Simulation summary

crystal, space group, method, net magnetization [Bohr magnetons per atom], measured
Ag3Ni(PO4)2, C2/m, r2SCAN+U, 0.1, -
MnAl2Sb2(PO4)6, #14, r2SCAN+U, 0.1, -
CeMnSi2, #63, r²SCAN, 0.0, "saturation moment per atom = 0.5 μB (powder, 4.2 K, magnetisation extrapolated to infinite field)"
La2PN4, #62, r²SCAN, 0.1, -
Sc2VRh5B2, #127, r²SCAN, 0.0, -
Sr3LaAl3TaO12, #38, r²SCAN, 0.0, -
C12H24MnN10O8, #2, r2SCAN+rVV10, 0.1, -
Mn3NiIr12, P4/mmm, r²SCAN, 0.0, -
Rb2NaPbF6, #87, r²SCAN, 0.0, -
EuMn2Sb2, P-3m1, r2SCAN+rVV10, 1.4, -
TiPdAl2, #123, r²SCAN, 0.0, -
Mn5Si3, #140, r²SCAN, 1.7, -
C20H28N4NiO14, #2, r2SCAN+rVV10, 0.0, -
Ce4B4I5, #12, r2SCAN+rVV10, 0.0, -
LuMn2Si2, #139, r²SCAN, 0.0, -
VCr2PtN, #123, r²SCAN, 0.0, -
YCu6O8Cl, #225, r²SCAN, 0.1, -
K3Sc2NpTe6, #12, r2SCAN+rVV10, 0.0, -
TiVMo2O6, #146, r2SCAN+U, 0.3, -
Na3CrSiO4(CO3), #11, r2SCAN+U, 0.0, -
Ce3CdAlS7, P63, r²SCAN, 0.2, -
NbFeNiGa, #119, r²SCAN, 0.0, -
Y3Co2Si3, #63, r²SCAN, 0.0, -
AgCuVO4, #62, r2SCAN+U, 0.0, -
C8H14O12Sr2, P21/c, r2SCAN+rVV10, 0.0, -
Y2CuFeO6, P21/c, r2SCAN+U, 0.3, -
ScAm2TaO6, P21/c, r²SCAN, 0.0, -
Ca8Mn6Ti2O23, #25, r2SCAN+U, 0.0, -
Fe2Ni5, #15, r²SCAN, 1.4, -
ScCo4Sn4Ge2, #121, r²SCAN, 0.1, -
La4RhGa3, Pmm2, r²SCAN, 0.1, -
RbTiP2O7, P21/c, r2SCAN+U, 0.1, -